DFT results

According to DFT (PBEsol), the (010) surface of GeSi5 [Imm2] (11.6 Å film, hydrogen-capped) has an E_vac − E_VBM of 4.55 eV. According to HSE03, the (100) surface of Te2Se [C2] (7.2 Å film) (remark: doubtful: the k-points may have missed a band edge, or a crossing of bands) has an E_vac − E_VBM of 5.14 eV. According to rev-vdW-DF2, a free-standing 2D crystal of PbI2 [Cmce, no. 64] (4-layer stack) has an E_vac − E_VBM of 6.30 eV. According to DFT-LDA, a sheet of gamma-InSe [R3m] (1 layer) has an E_vac − E_VBM of 6.20 eV. According to DFT-LDA, a free-standing 2D crystal of PbSnNF [Pmm2, no. 25] (1L) (remark: doubtful) has an E_vac − E_VBM of 5.13 eV. At the DFT (PBE) level, a (110) film of MgO (about 10 Å thick) shows an E_vac − E_VBM of 4.65 eV. At the PBE+D3(BJ) level, InGaAl2O6(10-10) [P-3m1, no. 164] (5.5 Å thick film) shows an E_vac − E_VBM of 6.42 eV. According to HSE06+D3(BJ), the (10-10) surface of wurtzite ZnSe [P63mc] (7.0 Å film) has an E_vac − E_VBM of 6.34 eV. Measurements on ZnSe (F-43m) find an ionisation energy of 6.76 eV. According to r²SCAN+D3(BJ), a free-standing 2D crystal of BiSb3Se4Te2 has an E_vac − E_VBM of 5.82 eV. At the r2SCAN meta-GGA level, ZB InP(110) (10.5 Å thick film) shows an E_vac − E_VBM of 5.42 eV. Experimentally, it has an ionisation energy of 5.69 eV ((110) face, photoelectric threshold). According to DFT (PBE), SnSiGe2(11-20) [R3m, no. 160] (6.3 Å slab, dangling bonds saturated with H) has an E_vac − E_VBM of 4.74 eV. At the LAK level, the (100) surface of HfTiO4 [P-421m] (9.5 Å film) shows an E_vac − E_VBM of 8.05 eV. At the PBE0@PBE level, m-HfO2(010) (5.2 Å thick film) shows an E_vac − E_VBM of 5.52 eV. According to DFT (PBEsol), w-AlN(10-10) (16.3 Å thick film) has an E_vac − E_VBM of 5.71 eV. When AlN (P63mc) is measured, the ionisation energy is 9.5 eV (air-exposed epitaxial film, unchanged after sputter and anneal, synchrotron ARUPS). According to HSE06@PBE, RbBr(110) [Pm-3m, no. 221] (5.6 Å thick film) has an E_vac − E_VBM of 6.10 eV. At the DFT (PBE) level, Mg3ZnO4(110) [P4/mmm, no. 123] (6.4 Å thick film) shows an E_vac − E_VBM of 4.85 eV. According to PBE+D3(BJ), a free-standing 2D crystal of InGaSe2 [Cm, no. 8] (2-layer stack) (remark: doubtful) has an E_vac − E_VBM of 5.52 eV. According to r2SCAN meta-GGA, a free-standing 2D crystal of Pt4SSe7 [Pm, no. 6] (2-layer stack) (remark: doubtful) has an E_vac − E_VBM of 5.00 eV. According to DFT (PBEsol), WIrO4(100) [P-421m, no. 113] (9.2 Å thick film) has an E_vac − E_VBM of 5.35 eV. According to r²SCAN+D3(BJ), a free-standing 2D crystal of CdI2-type MgBr2 [P-3m1, no. 164] (2-layer stack) has an E_vac − E_VBM of 7.71 eV. At the DFT (PBE) level, the (11-20) surface of GaAlAsSb [P3m1] (8.4 Å film) shows an E_vac − E_VBM of 5.00 eV. At the PBE+D3(BJ) level, Ga2AlAs3(100) [Imm2, no. 44] (6.0 Å thick film) shows an E_vac − E_VBM of 5.05 eV. According to DFT (PBEsol), In3PSb2(010) [Imm2, no. 44] (13.4 Å thick film) has an E_vac − E_VBM of 4.57 eV. At the DFT (PBE) level, a free-standing 2D crystal of W3S5Se [Cm, no. 8] (1L) (remark: doubtful) shows an E_vac − E_VBM of 5.47 eV.